{"compound": "TiSi3C4", "space_group": "#156", "method": "GFN1-xTB (tight binding)", "electron band mass [mₑ]": 1.78}
{"compound": "Hf3SnO8", "space_group": "#221", "method": "GW (G₀W₀@PBE)", "calculated band-gap energy [eV]": 1.61}
{"compound": "TaWCN", "space_group": "#160", "method": "SevenNet-0 (machine-learned potential)", "cell volume per atom [Å3/atom]": 11.0}
{"compound": "Ge6STe5", "space_group": "#1", "system": "+1% biaxial strain in the (001) plane", "method": "GGA-PBEsol", "a-axis lattice constant [angstrom]": 4.234, "unit-cell edge length b [angstrom]": 7.205, "c-axis lattice parameter [angstrom]": 10.76, "ρ [g/cc]": 6.034, "nearest-neighbor distance averaged over all atoms [angstrom]": 2.708, "minimum first-shell distance around Ge [angstrom]": 2.506}
{"compound": "indium antimonide", "measured": "volume 34.12 Å³/atom (diffraction)", "method": "rSCAN", "cell volume per atom [Å3/atom]": 35.3}
{"compound": "MgTl2FeF6", "space_group": "#65", "method": "r²SCAN", "magnetic moment per atom [μB/atom]": 0.40}
{"compound": "Cu4Ga2O7", "space_group": "#194", "method": "r²SCAN", "DOS within ~0.4 eV of E_F [states/eV per atom]": 0.505, "spin polarisation in the vicinity of the Fermi level [%]": -77.20, "largest atomic spin magnetic moment [Bohr magnetons]": 0.633}
{"compound": "lead fluorosilicate", "space_group": "#148", "system": "+0.5% biaxial strain in the (10-10) plane", "method": "LDA", "electron band mass [mₑ]": 0.85}
{"compound": "SnGe", "space_group": "#194", "system": "at 4.5 GPa", "method": "GGA-PBE", "ρ [g/cc]": 6.915, "nearest-neighbor distance averaged over all atoms [angstrom]": 2.857, "minimum Sn–neighbor distance d_min [angstrom]": 2.857}
{"compound": "Tl2Na2PBr", "space_group": "P4mm", "method": "GGA-PBE", "remark": "without LO-TO splitting", "highest optical phonon frequency at Γ [cm-1]": 233}
{"compound": "GeBi2Te4", "system": "sheet", "method": "HSE", "CBM depth below vacuum [eV]": 4.06}
{"compound": "Sr2SnPbO6", "space_group": "#87", "method": "MACE-MPA-0 (machine-learned potential)", "lowest zone-center optical phonon frequency (negative if imaginary) [cm-1]": -106.8}
{"compound": "SiSn", "space_group": "#187", "method": "SCAN", "remark": "doubtful: it includes the strain energy of another functional's geometry", "ΔE_f [eV atom⁻¹]": 0.18}
{"compound": "MoMnP2", "space_group": "#164", "system": "on the lattice of CrMnP2", "method": "LDA", "magnetic moment per atom [μB/atom]": 0.28}
{"compound": "K4PbI6", "space_group": "#55", "system": "+1% uniaxial strain along [001]", "method": "GGA-PBEsol", "a-axis lattice constant [angstrom]": 9.882, "unit-cell edge length b [angstrom]": 19.92, "c-axis lattice parameter [angstrom]": 4.555, "ρ [g/cc]": 4.167, "nearest-neighbor distance averaged over all atoms [angstrom]": 3.351, "minimum first-shell distance around Pb [angstrom]": 3.216}
{"compound": "Sb4GaAlAs6", "space_group": "#156", "method": "r²SCAN", "remark": "doubtful: it relaxed to a cell whose proportions differ from the given one's by over 8%", "DOS within ~0.4 eV of E_F [states/eV per atom]": 0.250}